crystal; space group; expt.; functional; theoretical band gap [eV]
MgCdCl4; P2/m; -; GW (G₀W₀@PBE); 6.13
Ga1 O3 Y1; R-3c, rhombohedral; -; GW (G₀W₀@PBE); 5.41
Na2 Nb1 O6 Ta1; R3, rhombohedral; -; HSE06@PBE; 4.57
Al1 Cu2 Ga1 O4; P-3m1, trigonal; CuAl0.5Ga0.5O2 (alloy, R-3m): band gap = 2.84 eV (optical absorption); PBE0; 3.62